First-principles data

Q: What does r2SCAN give for the (0001) face of Ca<sub>3</sub>FeN<sub>3</sub> (P6<sub>3</sub>/m)?
A: The surface energy σ is 0.87 J/m2.

Q: What does r2SCAN+U give for AlTiSiO<sub>5</sub> (Pnma)?
A: The maximum atomic magnetic moment μ<sub>max</sub> is 0.69 μ_B, the μ_0M_s is 0.00 T and the energy gain of the FM state over the most stable alternative spin configuration is -1 meV per magnetic atom.

Task: estimate the DD-RSH-CAM with spin-orbit coupling result for MgHgO<sub>2</sub> (R-3m).
Answer: calculated energy by which the lowest direct gap exceeds the band gap with the DD-RSH-CAM functional 0.52 eV

Q: What does HSE06, of the electrons alone, at long wavelengths give for ZrTi<sub>3</sub>O<sub>8</sub> (P2/c)?
A: The optical birefringence is 0.186 and the refractive index n is 2.341.

Q: What does r2SCAN, on the structure from r2SCAN, of the electrons alone, at long wavelengths give for La<sub>3</sub>Ti<sub>2</sub>Ge<sub>2</sub>Si<sub>2</sub>N<sub>11</sub> (P4<sub>2</sub>bc)?
A: The r2SCAN refractive index is 2.441 and the r2SCAN birefringence is 0.021.

Task: estimate the r2SCAN result for Ba2Nb5O9 (P4/mmm).
Answer: V/N 13.4 Å3/atom
Experimentally, it has a volume of 13.29 Å³/atom (diffraction).

Q: What does r2SCAN+rVV10 give for Zn<sub>4</sub>BiSb<sub>7</sub> (P2<sub>1</sub>)?
A: The heat of formation is -0.02 eV/atom.

Task: estimate the Boltzmann equation in r2SCAN+U result for cobaltic oxide (Co<sub>2</sub>O<sub>3</sub>) (R-3c) (temperature: 300).
Answer: mean phonon thermal conductivity κ<sub>ph</sub> at 300 K calculated using r2SCAN with a Hubbard U correction 103.0 W/m·K, lowest directional κ<sub>L</sub> at 300 K (r2SCAN+U, phonon BTE) 96.74 W/m·K, lattice thermal conductivity anisotropy κ<sub>max</sub>/κ<sub>min</sub> at 300 K (r2SCAN+U, BTE) 1.19, mean phonon Γ/ω at 300 K (r2SCAN+U BTE) 0.26 % and relative contribution of phonon coherences to the lattice thermal conductivity at 300 K (BTE, r2SCAN+U) 0.17 %

Q: What does r2SCAN+rVV10 give for Bi<sub>3</sub>ScS<sub>6</sub> (R-3)?
A: The net spin moment is 0.00 Bohr magnetons per atom.

Q: What does r2SCAN+U with independent particles and r2SCAN+U's gap give for La<sub>3</sub>TiO<sub>6</sub> (Cmc2<sub>1</sub>)?
A: The polarization anisotropy of the absorption onset is 0.10 eV, the independent-particle electronic dielectric constant is 4.66, the absorption coefficient at 589 nm is 0.48 per μm and the photovoltaic efficiency limit for an absorber thickness of 30 nm is 3.3 %.

Task: estimate the r2SCAN+rVV10 result for Si3As2S3 (Imm2).
Answer: net spin moment 0.00 Bohr magnetons per atom

Task: estimate the r2SCAN result for ZnGaAlS<sub>4</sub> (I-4).
Answer: heat of formation -1.04 eV/atom

Q: What does optB86b-vdW give for Mg5In (Cmcm)?
A: The ρ is 2.86 g/cm³, the formation energy ΔE<sub>cp</sub> relative to the most competing phases is 23 meV per atom and the total DOS at the Fermi energy is 0.44 per eV per atom.

Q: What does r2SCAN give for Hf<sub>3</sub>ZrNb<sub>2</sub>Al<sub>2</sub> (Pmmm)?
A: The bulk modulus B<sub>0</sub> is 124 GPa.

Q: What does r2SCAN give for LaOBr (P4/nmm)?
A: The electronic part of the relative permittivity (ε<sub>el</sub>) is 4.30, the frequency of the lowest-lying optic mode at the zone centre is 90 cm^-1, the highest zone-centre vibrational frequency including the LO shift is 528 cm^-1 and the mean wavenumber of the polar vibrational modes is 119 cm^-1.

Q: What does r2SCAN give for aluminum orthoborate (AlBO<sub>3</sub>) (C2/m)?
A: The ρ is 3.79 g/cm³, the formation energy ΔE<sub>cp</sub> relative to the most competing phases is 82 meV per atom and the cohesive energy (E<sub>coh</sub>) is 6.54 eV/atom.

Task: estimate the r2SCAN result for Al2SnSi2O8 (C2/c).
Answer: heat of formation -2.84 eV/atom

Task: estimate the r2SCAN+U+rVV10 result for vanadium(V) oxyfluoride (VOF<sub>3</sub>) (Cmcm).
Answer: heat of formation -2.65 eV/atom

Task: estimate the HSE06 result for Si<sub>3</sub>B<sub>2</sub>C<sub>6</sub> (R-3c).
Answer: heat of formation 0.32 eV/atom

Q: What does r2SCAN give for Nb<sub>2</sub>VSi<sub>6</sub> (C222)?
A: The bulk modulus B<sub>0</sub> is 183 GPa.

Task: estimate the HSE06 result for Na<sub>3</sub>Ni<sub>2</sub>Al<sub>3</sub>Si<sub>14</sub> (R-3m).
Answer: ρ 2.61 g/cm³ and formation energy ΔE<sub>cp</sub> relative to the most competing phases 111 meV per atom

Q: What does PBEsol give for Y<sub>2</sub>GaAl<sub>5</sub> (P4/mmm)?
A: The bulk modulus B<sub>0</sub> is 80 GPa.

Q: What does r2SCAN give for the (0001) surface of BaSnIr2O6 (P63/m) (remark: may be polar)?
A: The surface energy σ is 1.20 J/m2.

Q: What does Boltzmann equation in r2SCAN+rVV10 give for Na<sub>2</sub>InAlSn<sub>4</sub> (P2<sub>1</sub>) (temperature: 300)?
A: The smallest principal value of the lattice thermal conductivity tensor at 300 K from the Boltzmann transport equation with r²SCAN is 0.91 W/m·K, the κ<sub>L</sub>,max/κ<sub>L</sub>,min at 300 K (r2SCAN, BTE) is 1.31, the average phonon broadening relative to mode frequency at 300 K from the BTE with the r2SCAN functional is 3.05 % and the fractional contribution of intermode tunnelling to κ<sub>ph</sub> at T = 300 K from the phonon Boltzmann equation in r2SCAN is 11.35 %.

Task: estimate the first-order quasi-harmonic phonons in HSE06 (with r2SCAN's k-mesh correction) result for lanthanum dysprosium oxide (LaDyO<sub>3</sub>) (P3m1).
Answer: vibrationally corrected HSE06 volume V at T = 300 K 15.12 Å3/atom and proportion of the positive thermal expansion contribution cancelled by negative-Grüneisen phonons at 300 K in HSE06 0.00 %

Q: What does r2SCAN give for the (001) face of WCoB (Pnma) (no spin)?
A: The work function φ is 4.68 eV.

Task: estimate the r2SCAN+rVV10 result for the (21-31) face of KVCl<sub>6</sub> (R-3) (remark: may be polar).
Answer: surface energy σ 0.22 J/m2

Task: estimate the HSEsol result for Rb<sub>2</sub>Sn<sub>4</sub>TeCl<sub>8</sub> (P-1).
Answer: heat of formation -1.20 eV/atom

Task: estimate the r2SCAN result for Hf<sub>4</sub>Ta<sub>3</sub>Mo<sub>4</sub>Os (C2/m).
Answer: heat of formation -0.25 eV/atom

Q: What does Boltzmann equation in PET-MAD, on a structure that the potential relaxed and DFT didn't give for aluminum oxide (Al<sub>2</sub>O<sub>3</sub>) (R-3c) (temperature: 300)?
A: The average κ<sub>L</sub> at 300 K (MLIP, BTE) is 31.10 W/m·K, the lattice contribution to the thermal conductivity at 300 K, maximum over all directions (Boltzmann transport, machine-learnt potential) is 33.62 W/m·K, the Boltzmann-transport lattice thermal conductivity κ<sub>l</sub> along the poorest-conducting direction at 300 K from a machine-learned force field is 29.85 W/m·K, the lattice thermal conductivity anisotropy ratio κ<sub>max</sub>/κ<sub>min</sub> at 300 K (BTE, machine-learned potential) is 1.13, the directionally averaged lattice thermal conductivity κ<sub>L</sub> of the isotopically pure crystal at 300 K from the phonon BTE with an ML potential is 31.15 W/m·K and the mean relative phonon linewidth at 300 K (BTE, machine-learning potential) is 0.84 %.
In the lab, it shows a thermal conductivity of 30 W/(m K) (sapphire (α), 300 K).

Q: What does r2SCAN give for the (210) face of Sn<sub>5</sub>TeS<sub>4</sub> (Pnma)?
A: The surface energy σ is 0.22 J/m2.

Task: estimate the r2SCAN result for Ca<sub>2</sub>MgC<sub>3</sub>P<sub>2</sub> (P-3m1).
Answer: ρ 2.34 g/cm³, formation energy ΔE<sub>cp</sub> relative to the most competing phases 50 meV per atom, cohesive energy (E<sub>coh</sub>) 5.17 eV/atom and total DOS at the Fermi energy 0.21 per eV per atom